Simulation summary

Calculations on trigonal Ti2NbSSe5 (P3m1) (+2% biaxial strain in the (0001) plane) with HSE06 yield a density of states within about 0.2 eV of the Fermi level of 0.298 states/eV per atom.

With PBEsol+SOC, we obtain for monoclinic NbMn2S4 (C2/m) a density of states within about 0.2 eV of the Fermi level of 0.637 states/eV per atom, a largest spin moment on one atom of 2.203 μB and a largest orbital moment on one atom, in size of 0.026 μB.

Calculations on tetragonal NiFeCaSi2 (I-4m2) (-3% biaxial strain in the (001) plane, other dimensions held) with r2SCAN-L yield a density of states within about 0.2 eV of the Fermi level of 0.413 states/eV per atom, an energy relative to the unstrained cell of 28.52 meV/atom and a mean in-plane stress, positive in tension of -10.45 GPa.

Calculations on cubic GaCo4U (F-43m) with MGGAC yield a density of states within about 0.2 eV of the Fermi level of 0.926 states/eV per atom.

With BEEF-vdW, we obtain for tetragonal SnLa3N2 (I4/mmm) (at 1 GPa) a density of states within about 0.2 eV of the Fermi level of 0.574 states/eV per atom.

With PBEsol, we obtain for LaCe2In2 (Imm2) (-0.8% uniaxial strain along [100]) a density of states within about 0.2 eV of the Fermi level of 2.453 states/eV per atom, a spin polarisation near the Fermi level of 57.66 %, a largest spin moment on one atom of 0.612 μB, an energy relative to the unstrained cell of -0.012 meV/atom and a uniaxial stress, positive in tension of -0.175 GPa.

With HSE06, we obtain for tetragonal V3B2 (P4/mbm) (-1.6% biaxial strain in the (001) plane) a density of states within about 0.2 eV of the Fermi level of 0.195 states/eV per atom.

Calculations on PuOF (P4/nmm) with PBEsol (remark: doubtful) yield a density of states within about 0.2 eV of the Fermi level of 1.645 states/eV per atom, a spin polarisation near the Fermi level of 100 % and a largest spin moment on one atom of 4.298 μB.

Calculations on tetragonal Au3Ta2 (I4/mmm) (+2% uniaxial strain along [100]) with PBEsol yield a density of states within about 0.2 eV of the Fermi level of 0.613 states/eV per atom and a uniaxial stress, positive in tension of 3.881 GPa.

With mBEEF, we obtain for orthorhombic CoAlSe3 (Cmc21) a density of states within about 0.2 eV of the Fermi level of 0.089 states/eV per atom.

With BEEF-vdW, we obtain for orthorhombic Zr4MgN5 (Immm) (+1.5% biaxial strain in the (001) plane) a density of states within about 0.2 eV of the Fermi level of 0.264 states/eV per atom, an energy relative to the unstrained cell of 7.557 meV/atom and a mean in-plane stress, positive in tension of 6.848 GPa.

With PBEsol, we obtain for tetragonal Ga5RuU (P4/mmm) (remark: not the ground state) a density of states within about 0.2 eV of the Fermi level of 0.836 states/eV per atom, a spin polarisation near the Fermi level of 6.15 % and a largest spin moment on one atom of 1.308 μB.

Calculations on tetragonal Al3PtNi4 (P4/mmm) with HSE06 yield a density of states within about 0.2 eV of the Fermi level of 0.280 states/eV per atom.

With PBEsol, we obtain for cubic Pt6V2B (Fm-3m) a density of states within about 0.2 eV of the Fermi level of 0.954 states/eV per atom, a spin polarisation near the Fermi level of 96.08 %, a shear modulus (Hill average) of 52.19 GPa, a Young's modulus (Hill average) of 146.3 GPa, an elastic constant C11 of 354.1 GPa and an elastic constant C12 of 194.3 GPa.

Calculations on orthorhombic Ni4Pt2FeMn (Pmm2) (+1.6% biaxial strain in the (001) plane, other dimensions held) with r²SCAN yield a density of states within about 0.2 eV of the Fermi level of 0.481 states/eV per atom, a spin polarisation near the Fermi level of -39.04 % and a largest spin moment on one atom of 3.776 μB.

Calculations on cubic GaV3C (Pm-3m) with HSE06 yield a density of states within about 0.2 eV of the Fermi level of 0.261 states/eV per atom, a spin polarisation near the Fermi level of -5.19 % and a largest spin moment on one atom of 1.462 μB.

With r²SCAN, we obtain for tetragonal Ru5Nb3Ti2 (P4/mmm) (+1.5% shear strain between [001] and [110]) a density of states within about 0.2 eV of the Fermi level of 0.875 states/eV per atom, an energy relative to the unstrained cell of 0.826 meV/atom and a shear stress of 1.181 GPa.

Calculations on tetragonal Sn3VTi4 (I4/mmm) with MN15-L yield a density of states within about 0.2 eV of the Fermi level of 0.688 states/eV per atom and a largest spin moment on one atom of 1.776 μB.

Calculations on orthorhombic Co2VTa3 (Fmm2) (+0.5% uniaxial strain along [001]) with LDA yield a density of states within about 0.2 eV of the Fermi level of 0.932 states/eV per atom.

Calculations on HfTa2Si2 (P4/mbm) with PBEsol yield a density of states within about 0.2 eV of the Fermi level of 0.212 states/eV per atom.

Calculations on Fe3Ni (P2/m) (+2% uniaxial strain along [100]) with PBEsol+SOC yield a density of states within about 0.2 eV of the Fermi level of 0.980 states/eV per atom, a largest spin moment on one atom of 2.485 μB and a largest orbital moment on one atom, in size of 0.050 μB.

Calculations on hexagonal TaN (tantalum nitride) (P63/mmc) (on the lattice of HfN) with LAK yield a density of states within about 0.2 eV of the Fermi level of 0.200 states/eV per atom.

Calculations on orthorhombic Ba3Si2Ge2 (Immm) with HSE06 yield a density of states within about 0.2 eV of the Fermi level of 0.433 states/eV per atom.

Calculations on hexagonal GaNiZr4N2 (P-6m2) (+1.5% biaxial strain in the (0001) plane) with AM05 yield a density of states within about 0.2 eV of the Fermi level of 0.686 states/eV per atom.

Calculations on orthorhombic Ba3Ge4 (Immm) (at 1.5 GPa) with r²SCAN yield a density of states within about 0.2 eV of the Fermi level of 0.464 states/eV per atom.

Calculations on orthorhombic PbBaAsCl (Pmm2) with LDA (VWN) yield a density of states within about 0.2 eV of the Fermi level of 0.307 states/eV per atom.

Calculations on tetragonal AlPdMg2 (P4/mmm) (-3.6% uniaxial strain along [100]) with mBEEF yield a density of states within about 0.2 eV of the Fermi level of 0.312 states/eV per atom, a mean Fermi velocity of 9.670 10⁵ m/s, an energy relative to the unstrained cell of 1.429 meV/atom and a uniaxial stress, positive in tension of -0.846 GPa.

With HSE06, we obtain for Al2B2NAs3 (Amm2) (on the lattice of Ga2B2NAs3) a density of states within about 0.2 eV of the Fermi level of 0.091 states/eV per atom.

With PBEsol, we obtain for monoclinic TiNiScSi2 (C2/m) a density of states within about 0.2 eV of the Fermi level of 0.522 states/eV per atom.

With PBEsol, we obtain for orthorhombic MoP2 (molybdenum diphosphide) (Cmc21) (at 6 GPa) a density of states within about 0.2 eV of the Fermi level of 0.159 states/eV per atom.

With PBEsol, we obtain for Mn2AlB2 MAB phase (Cmmm) (+2.4% biaxial strain in the (001) plane) a density of states within about 0.2 eV of the Fermi level of 0.568 states/eV per atom, a spin polarisation near the Fermi level of 13.45 %, a largest spin moment on one atom of 0.467 μB, an energy relative to the unstrained cell of 16.59 meV/atom and a mean in-plane stress, positive in tension of 11.71 GPa. Experiment gives unstrained Mn2AlB2 (Cmmm) an ordered moment of 0.71 μB (for Mn, at 1.6 K, by neutron diffraction).

Calculations on RuCo2CuAl4 (I4/mmm) (+1.5% biaxial strain in the (001) plane, other dimensions held) with PBEsol yield a density of states within about 0.2 eV of the Fermi level of 0.437 states/eV per atom, an energy relative to the unstrained cell of 6.676 meV/atom and a mean in-plane stress, positive in tension of 5.696 GPa.